r2SCAN predicts that CuGa₂Si₂ (copper gallium silicide) (space group #164) has a volume of 17.7 Å³/atom.

r2SCAN+rVV10 predicts that TiO(CO₃) (space group #74) has a volume of 11.8 Å³/atom.

r2SCAN+rVV10 gives BiMo₂O₆ (bismuth molybdenum oxide) (space group #15) a volume of 12.5 Å³/atom.

When Na2Ta4O11 (R-3c) is measured, the volume is 11.92 Å³/atom (293 K, diffraction). r2SCANh predicts that Na2Ta4O11 (space group R-3c) has a volume of 11.9 Å³/atom.

r2SCAN predicts that LiIn₂RuO₆ (lithium indium ruthenium oxide) (space group #146) has a volume of 11.6 Å³/atom.

r2SCAN predicts that Ca3HfO5 (space group P-1) has a volume of 13.2 Å³/atom.

r2SCAN predicts that Sc₂Ir₂B (scandium iridium boride) (space group #10) has a volume of 14.6 Å³/atom.

r2SCAN predicts that Na₄CdOF₄ (space group #123) has a volume of 12.3 Å³/atom.

r2SCAN predicts that NiBe₂ intermetallic (space group #139) has a volume of 8.5 Å³/atom.

r2SCAN gives Mn₃In₅O₁₂ (manganese indium oxide) (space group #187) a volume of 12.0 Å³/atom.

r2SCAN+U gives MgNiMnO4 (space group Pmma) a volume of 10.2 Å³/atom.

r2SCAN+rVV10 gives BiGaTiS5 (space group P-1) a volume of 22.7 Å³/atom.

HSE06 gives LaCo₂AlO₅ (lanthanum cobalt aluminum oxide) (space group #4) a volume of 13.4 Å³/atom.

r2SCAN+rVV10 predicts that XeBr2 (space group P4/m) has a volume of 44.2 Å³/atom.

r2SCAN+rVV10 predicts that AgRuS3 (space group R-3c) has a volume of 17.3 Å³/atom.

PBEsol predicts that TiNbMn₄ intermetallic (space group #186) has a volume of 12.4 Å³/atom.

r2SCAN+U+rVV10 predicts that Ta₂MoO₇ (tantalum molybdenum oxide) (space group #1) has a volume of 11.8 Å³/atom.

r2SCAN gives ScGaO (scandium gallium oxide) (space group #166) a volume of 15.7 Å³/atom.

r2SCAN gives Cu₂C (copper carbide) (space group #166) a volume of 11.7 Å³/atom.

r2SCANh predicts that Mg₃W₂H₁₈ (magnesium tungsten hydride) (space group #167) has a volume of 8.2 Å³/atom.

r2SCAN+rVV10 predicts that Cu₂SnO₅ (copper tin oxide) (space group #63) has a volume of 11.5 Å³/atom.

r2SCAN predicts that In₂WO₃ (indium tungsten oxide) (space group #2) has a volume of 17.2 Å³/atom.

r2SCAN+rVV10 gives Ru3P4 (space group C2/c) a volume of 14.6 Å³/atom.

When MnF2 (P42/mnm) is measured, the volume is 13.10 Å³/atom (diffraction). r2SCAN+U+rVV10 gives MnF₂ (manganese(II) fluoride) (space group #205) a volume of 11.9 Å³/atom.